With PBE+D3(BJ), we obtain for Al3N2P(110) surface (space group No. 36) (thickness t = 15.1 Å) an electron affinity of 3.46 eV.
Calculations on a sheet of α-SnO (space group P4/nmm) (4 layers) with r2SCAN+D3(BJ) yield an ionization potential (IP) of 4.26 eV. In experiments on SnO (P4/nmm), the ionisation energy is 4.65 eV (film, p-type, measured in air, photoelectron spectroscopy in air).
With DFT (PBE), we obtain for the point defect Sn_{P} (4-fold site) in MoP2 (space group No. 36) (1-in-24 replacement) a unit cell dimension a of 3.172 Å, a lattice parameter b of 11.32 Å, a c-axis length of 5.044 Å, an average distance from the dopant atom to the nearest neighboring atom of 2.432 Å and a lattice volume change on a per-atom basis of 1.942 %.
Calculations on Pb6S5Se(10-10) surface (space group No. 164) (thickness t = 7.3 Å) with HSE06@PBE yield a theoretical band gap of 1.50 eV.
Calculations on a 2D slab of BiSbSe2Te (space group No. 160) (3L) with PBE+D3(BJ) yield an ionization potential (IP) of 5.25 eV.
With DFT (PBEsol), we obtain for PtIn2 (space group Fm-3m) a mean atomic volume of 21.9 A^3/atom. Experiment gives it a volume of 21.37 Å³/atom (diffraction).
With PET-OMAD-S (machine-learned potential), we obtain for RhRu (space group No. 166) a ΔH_f of 0.08 eV/atom.
Calculations on IrPt(11-20) surface (space group No. 166) (thickness t = 8.2 Å) with DFT (PBE) yield a N(E) within ~0.2 eV of E_F of 1.405 states/eV per atom.
With DFT (PBEsol), we obtain for Ga4InP5(11-20) surface (space group No. 160) (thickness t = 3.9 Å) an average distance from each atom to its closest neighbor of 2.307 Å, a geometric slab thickness excluding atomic radii of 2.750 Å and a shortest interatomic contact of 2.281 Å.
With DFT (PBEsol), we obtain for CsBiMo2O8 (space group P-3m1) a ΔH_f of -1.98 eV/atom.
With DFT (PBEsol), we obtain for CoNiPt2(110) surface (space group No. 47) (thickness t = 8.6 Å) a total magnetic moment per atom of 0.86 μB/atom.
With MACE-MPA-0 (machine-learned potential), we obtain for the (11-20) surface of InGaAs2 (space group P3m1) (8.4 Å film) an E_surf of 0.41 J/m^2.
With HSE06@PBE, we obtain for the (110) surface of zinc-blende GaAs (space group F-43m) (8.0 Å film) an electron affinity of 3.67 eV. In experiments on it, the electron affinity is 4.07 eV (single crystal, (110) face, photoelectric threshold minus gap).
Calculations on the point defect Sb_{S} (site 1 of 2) in HLiS (space group No. 26) (1-in-8 replacement) with DFT (PBE) yield a theoretical widest gap in the density of states around E_F of 1.947 eV and a theoretical E_LUMO − E_HOMO of 0.285 eV.
Calculations on Lu8Te (space group P-62m) with DFT (PBE) yield a mean atomic volume of 28.7 A^3/atom. When it is measured, the volume is 28.74 Å³/atom (diffraction).
Calculations on ScAl2InN4 (space group Pmmm) with r2SCAN meta-GGA yield a G_H of 155.3 GPa, a Young's modulus (Voigt–Reuss–Hill average) of 379.2 GPa, a highest Γ-point phonon frequency of the simulation cell of 737.0 1/cm, a Voigt-Reuss-Hill Poisson ratio ν_VRH of 0.221, a polycrystalline P-wave velocity of 8.961 km s⁻¹ and a speed of sound (shear waves, polycrystal) of 5.362 km s⁻¹.
Calculations on CHfNZr (space group No. 156) with DFT (PBE) yield an elastic modulus C13 of 94.70 GPa, an elastic modulus C33 of 528.0 GPa, an elastic modulus C44 of 111.1 GPa, a Voigt-Reuss-Hill Poisson ratio ν_VRH of 0.245, a polycrystalline P-wave velocity of 6.569 km s⁻¹ and a speed of sound (shear waves, polycrystal) of 3.816 km s⁻¹.
With PBE+D3(BJ), we obtain for a 2D slab of BrOTi (space group No. 59) (1 layer thick) an average distance from each atom to its closest neighbor of 2.179 Å, a thickness between the outermost atoms of 5.263 Å, a unit cell dimension a of 3.336 Å and a lattice parameter b of 3.973 Å.
With r2SCAN meta-GGA, we obtain for the neutral point defect V_{N} in NTa (space group No. 187) (biaxially strained by -2.4% in the (0001) plane, supercell of 36 atoms, nitrogen-rich) a formation energy of 5.09 eV.
With r2SCAN meta-GGA, we obtain for the (11-20) surface of GaAlNAs (space group P3m1) (5.4 Å film) an E_surf of 0.45 J/m^2.
With DFT (PBE), we obtain for CdS5Zn4(11-20) surface (space group No. 160) (thickness t = 3.8 Å) a theoretical band gap of 3.16 eV. When CdS5Zn4 (alloy, F-43m) is measured, the band gap is 3.25 eV (film, 190 nm, optical absorption).
Calculations on MgZn3Ge2Si2N8 (space group P1) with r2SCAN meta-GGA yield an electron band mass of 0.28 m_0.
Calculations on Al3N4Sc(11-20) surface (space group No. 156) (thickness t = 6.4 Å) with DFT (PBEsol) yield an electron affinity of 2.54 eV.
With PW91, we obtain for beta-ClCu(11-20) surface (thickness t = 3.8 Å) an electron affinity of 2.91 eV.
With DFT-LDA, we obtain for the (100) surface of Ga2SeS (space group Pmn21) (9.3 Å film) (remark: doubtful: it includes the strain energy of another functional's geometry) an E_surf of 0.70 J/m^2.
With DFT (PBEsol), we obtain for PbSnTe2(11-20) surface (space group No. 166) (thickness t = 9.0 Å) an ionization potential (IP) of 4.59 eV.
With DFT-LDA, we obtain for TiP-type AsZr a N(E) within ~0.4 eV of E_F of 0.366 states/eV per atom.
Calculations on a 2D slab of Mo3S4Se2 with DFT (PBE) (remark: doubtful) yield an ionization potential (IP) of 6.00 eV.
With DFT (PBE), we obtain for BaLiP (space group No. 189) a theoretical widest gap in the density of states around E_F of 0.773 eV and a theoretical E_LUMO − E_HOMO of 0.773 eV.
Calculations on the (11-20) facet of brizziite (NaO3Sb) (thickness t = 10.7 Å) with r2SCAN meta-GGA yield an ionization potential (IP) of 7.33 eV.
With PBE+D3, we obtain for Ag2BaS2(11-20) surface (space group No. 164) (thickness t = 8.8 Å) an E_surf of 0.72 J/m^2.
Calculations on the neutral point defect V_{Ti} in NbSi4Ti (space group No. 38) (calculated in a cell of 30 atoms) with DFT (PBE) yield a N(E) within ~0.4 eV of E_F of 0.322 states/eV per atom.